Calculated properties

ZrCoSi (#62) was studied in optPBE-vdW, where its calculated E_gap equals 0.00 eV.
Within HSE06, Pd12AuPb3 (#123) is found to have a calculated E_gap of 0.00 eV.
Within GW (G₀W₀@r2SCAN), Be2Zn5S7 (#160) (+3% equibiaxial strain in (0001)) is found to have a calculated smallest direct gap of 3.896 eV.
MgPb3S2Se2 (#160) was studied in r2SCAN, where its orientationally averaged effective hole mass (harmonic average) equals 0.196 mₑ.
Within GFN1-xTB (tight binding), AlB4P5 (#160) is found to have a volume per atom of 13.7 Å3/atom.
Within PBEsol, UPSe (P4/nmm) is found to have a density of states within about 0.2 eV of the Fermi energy of 1.950 states/eV per atom, a spin polarisation in the vicinity of the Fermi level of 80.05 % and a largest single-site spin moment (m_max) of 1.819 Bohr magnetons. Experiment gives it an ordered moment of 1.35 μB (for U, 4 K, neutron powder diffraction).
Mg2SnCdS4 (#12) (in the Mg2SnCdSe4 lattice) was studied in PET-MAD-S 1.6 (machine-learned potential), where its bulk modulus equals 38 GPa.
FeCo4Ni8 (#12) (P = 8 GPa) was studied in BEEF-vdW, where its density of states within about 0.4 eV of the Fermi energy equals 1.069 states/eV per atom, its spin polarisation in the vicinity of the Fermi level equals -65.87 % and its largest single-site spin moment (m_max) equals 2.605 Bohr magnetons.